Computed values

Calculations on Cl in C2/m with r2SCAN+D3(BJ) yield a V/N of 26.9 Å³/atom. Experimentally, Cl (Cmce) has a volume of 29.12 Å³/atom (160 K, diffraction).